Simulation summary

## As$_{2}$Sb$_{2}$SeTe$_{5}$ (space group Pm, No. 6), (001)-plane biaxial strain: -0.5%
HSE06@PBE results
remark: doubtful: the k-points may have missed a band edge, or a crossing of bands
calculated bandgap: 0.40 eV

## NaMnH$_{3}$ (space group Pm$\bar{3}$m, No. 221)
DFT-PBE results
remark: not the ground state
net magnetization: 0.00 μ_B/atom

## K2AgFeH6 (space group P4/mmm, #123)
DFT-PBE results
enthalpy of formation: 0.03 eV atom⁻¹

## Nb$_{2}$Mo$_{2}$S$_{7}$Se (space group P3m1, No. 156)
GFN1-xTB (tight binding) results
average volume per atom: 17.2 Å^3/atom

## Sr$_{2}$AgGaO$_{4}$ (space group P4/mmm, No. 123)
DFT-PBE results
remark: doubtful
hole conductivity effective mass (directional harmonic mean): 1.294 m_e

## Pt$_{8}$GeSi$_{3}$ (space group P2/m, No. 10), (001)-plane biaxial strain: +0.5%
DFT-PBEsol results
longest Si bond length in the first coordination shell: 2.490 Å
strain perpendicular to the (001) plane: -0.489 %

## Nb (space group Im-3m)
DFT (LDA) results
average DOS within approximately ±0.2 eV of the Fermi level: 1.458 states/eV per atom
mean carrier speed at the Fermi energy: 5.792 10⁵ m/s

## Li$_{2}$TaNbO$_{6}$ (space group R3, No. 146), ε_[1$\bar{1}$00] = +1.6%, uniaxial
DFT-PBEsol results
calculated minimum direct energy gap: 3.448 eV

## TaAl2 (space group P6222), at 4 GPa
DFT-PBEsol results
a-axis lattice constant: 4.921 Å
unit-cell edge length c: 6.873 Å
crystallographic density D$_{x}$: 8.118 g cm⁻³
average nearest-neighbour interatomic distance: 2.685 Å
shortest Ta–X distance (X in the first shell): 2.685 Å
longest Ta bond length in the first coordination shell: 2.862 Å

## Sr2NbZrS2O4 (space group I4/m)
DFT (LDA) results
total DOS at the Fermi energy: 0.195 states/eV per atom

## In$_{3}$Ga$_{5}$N$_{4}$As$_{4}$ (space group P3m1, No. 156)
DFT-PBE results
enthalpy of formation: 0.07 eV atom⁻¹

## Föppl-structure LiO, (0001)-plane biaxial strain: +1.5%
DFT-PBEsol results
remark: doubtful
hole conductivity effective mass (directional harmonic mean): 2.615 m_e

## SiGe$_{5}$N$_{8}$ (space group Pm, No. 6), (001)-plane biaxial strain: -1.2%
DFT (LDA) results
electron band mass: 0.31 m_e

## InAlSb$_{2}$ (space group R3m, No. 160), at the lattice parameters of GaAlSb$_{2}$
DFT-PBE results
elastic stiffness constant C$_{33}$: 108.1 GPa
elastic stiffness constant C$_{44}$: 20.78 GPa
Voigt-Reuss-Hill Poisson ratio ν$_{VRH}$: 0.337
polycrystalline longitudinal sound velocity: 4.268 km/s
speed of sound (shear waves, polycrystal): 2.116 km/s
elastic Debye temperature θ$_{D}$: 227.3 K

## YInN$_{2}$ (space group C2/m, No. 12)
PET-OMAD-S (machine-learned potential) results
Voigt–Reuss–Hill shear modulus: 93.62 GPa
VRH Young's modulus: 236.2 GPa
Voigt-Reuss-Hill Poisson ratio ν$_{VRH}$: 0.262
polycrystalline longitudinal sound velocity: 6.377 km/s
speed of sound (shear waves, polycrystal): 3.624 km/s
elastic Debye temperature θ$_{D}$: 503.8 K

## Ruddlesden-Popper Sr$_{3}$Mo$_{2}$O$_{7}$ (space group I4/mmm, No. 139)
revPBE results
average volume per atom: 14.0 Å^3/atom

## SnSi$_{3}$O$_{8}$ (space group P2/m, No. 10)
PW91 results
hole conductivity effective mass (directional harmonic mean): 1.380 m_e

## SiO$_{2}$ (space group Pna2$_{1}$, No. 33), sheared by +1.5% between the [100] and [010] axes
MACE-MPA-0 (machine-learned potential) results
energy difference ΔE with respect to the unstrained lattice: 0.272 meV per atom
shearing stress (τ): 0.375 GPa

## ZrPCl (space group P3m1, No. 156), under biaxial strain of +1.6% in the (0001) plane, other dimensions fixed
PBE+D3(BJ) results
energy difference ΔE with respect to the unstrained lattice: 4.246 meV per atom
mean in-plane stress (negative in compression): 1.910 GPa

## Co$_{2}$NiSi$_{6}$ (space group Fmmm, No. 69)
DFT (r2SCAN) results
average DOS within approximately ±0.4 eV of the Fermi level: 0.255 states/eV per atom

## zinc-blende InP (space group F-43m), -2% uniaxial strain along [111]
GFN1-xTB (tight binding) results
lowest optical-branch frequency at the BZ center (negative for an imaginary mode): 336.0 cm^-1

## B20 MnSi (space group P2$_{1}$3, No. 198), ε_[111] = +1.6%, uniaxial
DFT-PBEsol results
average DOS within approximately ±0.2 eV of the Fermi level: 0.671 states/eV per atom
degree of spin polarisation around E$_{F}$: -41.03 %
maximum local spin moment: 1.016 μ_B
energy difference ΔE with respect to the unstrained lattice: 3.074 meV per atom
longitudinal stress in uniaxial tension (+) or compression (−): 5.834 GPa
observed: unstrained MnSi (B20, P213): ordered moment = 0.4 μB (for Mn, approximate, low-temperature helical phase)

## inverse spinel MgGa$_{2}$O$_{4}$ (space group Imma, No. 74)
DFT-PBEsol results
a-axis lattice constant: 5.826 Å
unit-cell edge length b: 5.917 Å
unit-cell edge length c: 8.258 Å
crystallographic density D$_{x}$: 5.315 g cm⁻³
average nearest-neighbour interatomic distance: 1.912 Å
shortest Mg–X distance (X in the first shell): 2.038 Å
observed: MgGa2O4 (spinel, Fd-3m): density = 5.298 g/cm³ (X-ray density)

## InPS$_{4}$ (space group I$\bar{4}$, No. 82)
PET-OMAD-S+D3(BJ) (machine-learned potential) results
elastic stiffness constant C$_{44}$: 24.81 GPa
Voigt-Reuss-Hill Poisson ratio ν$_{VRH}$: 0.253
polycrystalline longitudinal sound velocity: 4.063 km/s
speed of sound (shear waves, polycrystal): 2.337 km/s
elastic Debye temperature θ$_{D}$: 275.4 K
observed: C44 = 22.8 GPa (Brillouin scattering)